Calculated properties

Mg2AuRh (Fm-3m) by HSEsol+SOC -> density of states within about 0.2 eV of the Fermi energy 0.413 states/eV per atom, Fermi velocity averaged over the Fermi surface 6.454 10⁵ m/s
TiMoCN (No. 119) by HSE06 -> density of states within about 0.2 eV of the Fermi energy 0.444 states/eV per atom
intermetallic Nb2W5 (No. 166), (0001)-plane biaxial strain: +0.5% by vdW-DF3-opt2 -> density of states within about 0.2 eV of the Fermi energy 0.401 states/eV per atom, energy difference ΔE with respect to the unstrained lattice 0.758 meV per atom, ⟨σ∥⟩ (tension positive) 2.083 GPa
AgTi4SnC2 (silver titanium tin carbide) (No. 187) by HSE06 -> density of states within about 0.2 eV of the Fermi energy 0.446 states/eV per atom
rhombohedral praseodymium aluminate by PBEsol+SOC -> density of states within about 0.2 eV of the Fermi energy 1.569 states/eV per atom, largest local spin magnetic moment μ_spin 1.851 μ_B, magnitude of the largest atomic orbital magnetic moment 1.698 μ_B
intermetallic RuCuAl6 (No. 65) by WC -> density of states within about 0.2 eV of the Fermi energy 0.391 states/eV per atom
intermetallic Sr2Au (No. 58), (010)-plane biaxial strain: -1.2% by LDA -> density of states within about 0.2 eV of the Fermi energy 0.582 states/eV per atom
Cu3SbS4 (No. 215) by PBEsol -> density of states within about 0.2 eV of the Fermi energy 0.276 states/eV per atom, shear modulus (VRH average) 25.39 GPa, Young's modulus (Voigt–Reuss–Hill average) 69.02 GPa, elastic stiffness c11 103.6 GPa, elastic stiffness c12 70.84 GPa, elastic stiffness c44 34.05 GPa
Sc2Au4ZnGa (P4/mmm) by MS0 -> density of states within about 0.2 eV of the Fermi energy 0.436 states/eV per atom
intermetallic YPd2Al (No. 194), 12 GPa by r2SCAN -> density of states within about 0.2 eV of the Fermi energy 0.513 states/eV per atom
TiNbSi2 (Pmc21) by vdW-DF3-opt1 -> density of states within about 0.2 eV of the Fermi energy 0.569 states/eV per atom
LaRh2B2N (No. 139) by r2SCAN-L -> density of states within about 0.2 eV of the Fermi energy 0.170 states/eV per atom
VHf2NbC4 (vanadium hafnium niobium carbide) (No. 47) by r2SCAN -> density of states within about 0.2 eV of the Fermi energy 0.373 states/eV per atom
PbZn4S4Te (No. 160) by r2SCAN+rVV10 -> density of states within about 0.2 eV of the Fermi energy 0.141 states/eV per atom
intermetallic Zr3Ga (No. 223) by LDA -> density of states within about 0.2 eV of the Fermi energy 1.083 states/eV per atom
A15 V3Ge (Pm-3n), +3.6% shear strain between [001] and [110] by r2SCAN -> density of states within about 0.2 eV of the Fermi energy 1.357 states/eV per atom, energy difference ΔE with respect to the unstrained lattice 2.431 meV per atom, σ_shear 1.921 GPa
PbCdSnTe3 (lead cadmium tin telluride) (No. 44) by HSE06 -> density of states within about 0.2 eV of the Fermi energy 0.067 states/eV per atom
HfZrNi4B4 (hafnium zirconium nickel boride) (No. 65), applied [001]–[010] shear of +3.6% by LDA -> density of states within about 0.2 eV of the Fermi energy 0.546 states/eV per atom
intermetallic CaMn2Bi2 (No. 164) by r2SCAN (remark: not the ground state) -> density of states within about 0.2 eV of the Fermi energy 0.328 states/eV per atom, spin polarisation of the electronic states near the Fermi level -68.78 %, largest local spin magnetic moment μ_spin 4.619 μ_B [experimental value: ordered moment 3.85 μB (trigonal CaAl2Si2-type, for Mn, neutron diffraction)]
Ti2InB2 (titanium indium boride) (No. 65) by PBEsol -> density of states within about 0.2 eV of the Fermi energy 0.385 states/eV per atom, Drude ħω_p (rms average over x, y and z) 3.630 eV, directionally averaged resistivity–mean free path product 15.55 10⁻¹⁶ Ω m²
Pd (Fm-3m) by LDA -> density of states within about 0.2 eV of the Fermi energy 2.270 states/eV per atom, Fermi velocity averaged over the Fermi surface 2.900 10⁵ m/s, Drude ħω_p (rms average over x, y and z) 7.323 eV, directionally averaged resistivity–mean free path product 4.098 10⁻¹⁶ Ω m² [experimental value: plasma energy 6.5 eV (crystalline, Drude range up to 0.16 eV, damping 0.16 eV, optical)]
intermetallic Rh3Al5 (No. 99), keeping the Ag3Al5 lattice by HISS -> density of states within about 0.2 eV of the Fermi energy 0.385 states/eV per atom
intermetallic PtPd2 (No. 164), (0001)-plane biaxial strain: +3% by HSE06 -> density of states within about 0.2 eV of the Fermi energy 1.109 states/eV per atom, Fermi velocity averaged over the Fermi surface 4.264 10⁵ m/s, energy difference ΔE with respect to the unstrained lattice 18.78 meV per atom, ⟨σ∥⟩ (tension positive) 6.481 GPa
intermetallic Ta3Mn (No. 65), keeping the W3Mn lattice by HSE03 -> density of states within about 0.2 eV of the Fermi energy 0.672 states/eV per atom, Fermi velocity averaged over the Fermi surface 5.632 10⁵ m/s
LiO8 (lithium oxide) (No. 5), (001)-plane biaxial strain: -2.4% by PBEsol -> density of states within about 0.2 eV of the Fermi energy 0.243 states/eV per atom, energy difference ΔE with respect to the unstrained lattice 3.528 meV per atom, ⟨σ∥⟩ (tension positive) -2.556 GPa
AuIn2Ga (R3m) by PBEsol -> density of states within about 0.2 eV of the Fermi energy 0.348 states/eV per atom, Fermi velocity averaged over the Fermi surface 10.89 10⁵ m/s, shear modulus (VRH average) 10.07 GPa, Young's modulus (Voigt–Reuss–Hill average) 28.57 GPa, elastic stiffness c11 77.70 GPa, elastic stiffness c12 54.05 GPa
HfTa2N (P4/nmm) by PBEsol -> density of states within about 0.2 eV of the Fermi energy 0.636 states/eV per atom, shear modulus (VRH average) 86.46 GPa, Young's modulus (Voigt–Reuss–Hill average) 230.3 GPa, elastic stiffness c11 301.8 GPa, elastic stiffness c12 192.3 GPa, elastic stiffness c13 175.0 GPa
intermetallic Zn3Al5 (No. 65) by WC -> density of states within about 0.2 eV of the Fermi energy 0.336 states/eV per atom
Al3InSe4 (aluminum indium selenide) (No. 221) by WC (remark: doubtful) -> density of states within about 0.2 eV of the Fermi energy 0.494 states/eV per atom
Sn2GeSi (Pmm2), -2.25% uniaxial strain along [010], other dimensions held by SCAN -> density of states within about 0.2 eV of the Fermi energy 0.046 states/eV per atom
intermetallic PtCu3 (No. 12), keeping the PtAu3 lattice by HSE06 -> density of states within about 0.2 eV of the Fermi energy 0.281 states/eV per atom, Fermi velocity averaged over the Fermi surface 8.850 10⁵ m/s
intermetallic ScGaAl (No. 187) by PBEsol -> density of states within about 0.2 eV of the Fermi energy 0.377 states/eV per atom, Fermi velocity averaged over the Fermi surface 5.518 10⁵ m/s, shear modulus (VRH average) 67.10 GPa, Young's modulus (Voigt–Reuss–Hill average) 161.6 GPa, elastic stiffness c11 184.6 GPa, elastic stiffness c12 51.69 GPa